Calculated properties

SrY2Si3O10 [P-1]
functional: r2SCAN+rVV10
atomic volume: 12.7 Å³ per atom
experiment: volume = 12.83 Å³/atom (diffraction)

Rb2Ge2S5 [C2/c]
functional: r2SCANh
atomic volume: 29.8 Å³ per atom

Pa3Ru9B2 [P-3m1]
functional: r2SCAN meta-GGA
atomic volume: 14.9 Å³ per atom

IrGeAs [P2_1/c]
functional: r2SCAN+rVV10
atomic volume: 16.9 Å³ per atom

Sc5Ge3 [P6_3/mcm]
functional: r2SCAN meta-GGA
atomic volume: 20.1 Å³ per atom

lithium chromate(V) [Pmn2_1]
functional: r2SCAN+U
atomic volume: 10.4 Å³ per atom

BaIn2Ge2 [P-3m1]
functional: r2SCAN+rVV10
atomic volume: 28.0 Å³ per atom

BaSr3Ti4O12 [P4/mmm]
functional: r2SCAN meta-GGA
atomic volume: 12.1 Å³ per atom

V4W5Mo2 [C2/m]
functional: r2SCAN meta-GGA
atomic volume: 14.9 Å³ per atom

Ca3Zn3Ga2 [Cmcm]
functional: r2SCAN meta-GGA
atomic volume: 22.1 Å³ per atom

K4GaAl2Si3O12Br [Cc]
functional: r2SCAN meta-GGA
atomic volume: 17.8 Å³ per atom

Sc5HfN4 [C2/m]
functional: r2SCAN meta-GGA
atomic volume: 14.0 Å³ per atom

ZnN2H4Te [P1], no spin
functional: r2SCAN+D4
atomic volume: 12.9 Å³ per atom
experiment: ZnN2H4Te (P21): volume = 13.15 Å³/atom (293 K, diffraction)

Pr4GaSe3 [R-3m]
functional: r2SCAN meta-GGA
atomic volume: 28.0 Å³ per atom

Ta3C2 [R-3m]
functional: r2SCAN meta-GGA
atomic volume: 12.7 Å³ per atom

InSbTe3 [P2_1/m]
functional: r2SCAN+rVV10
atomic volume: 32.3 Å³ per atom

LiMn3Cl8 [C2/m]
functional: r2SCAN+rVV10
atomic volume: 21.6 Å³ per atom

Fe5Ag4 [I4/mmm]
functional: r2SCAN meta-GGA
atomic volume: 14.7 Å³ per atom

Ti3P [P42/n]
functional: r2SCAN meta-GGA
atomic volume: 15.4 Å³ per atom

ScVO3 [Ibca]
functional: r2SCAN+U
atomic volume: 11.1 Å³ per atom

B19 WIr
functional: GGA-PBEsol
atomic volume: 14.7 Å³ per atom
experiment: volume = 14.78 Å³/atom (diffraction)

ThNiAl [P-62m]
functional: r2SCAN meta-GGA
atomic volume: 19.3 Å³ per atom

dimanganese silicate [I-42d]
functional: r2SCAN meta-GGA
atomic volume: 12.2 Å³ per atom
experiment: Mn2SiO4 (Pnma): volume = 11.62 Å³/atom (diffraction)

CsIOF4 [Pnma]
functional: r2SCAN+rVV10
atomic volume: 19.4 Å³ per atom
experiment: volume = 20.71 Å³/atom (diffraction)